Q: What does WC give for CuO [P4₂/mmc] (uniaxially strained by -0.8% along [100])?
A: The atomic volume is 10.7 Å3/atom.
In the lab, unstrained CuO (C2/c) shows a volume of 10.13 Å³/atom (diffraction).

Task: estimate the SevenNet-0 (machine-learned potential) result for VAg₂ [P6/mmm] (remark: not the ground state).
Answer: atomic volume 16.8 Å3/atom

Task: estimate the DFT-LDA result for Bi₂O₂Te [I4/mmm].
Answer: atomic volume 19.4 Å3/atom

Q: What does HSE12 give for LaPtAl₄Ge₂ [R3̄m]?
A: The atomic volume is 20.4 Å3/atom.

Q: What does MACE-MPA-0+D3(BJ) (machine-learned potential) give for Be₂Mg₂STe₃ [P4̄m2]?
A: The atomic volume is 24.5 Å3/atom.

Task: estimate the DFT (PBEsol) result for Ta₂TiWC₃ [R3m].
Answer: atomic volume 11.5 Å3/atom

Task: estimate the hybrid DFT (HSE06) result for magnetite (Fe₃O₄) (uniaxially strained by -3% along [001]).
Answer: atomic volume 10.7 Å3/atom
Experiment gives unstrained Fe3O4 (Fd-3m) a volume of 10.56 Å³/atom (diffraction).

Q: What does DFT-LDA give for SnGe [P-6m2]?
A: The atomic volume is 27.2 Å3/atom.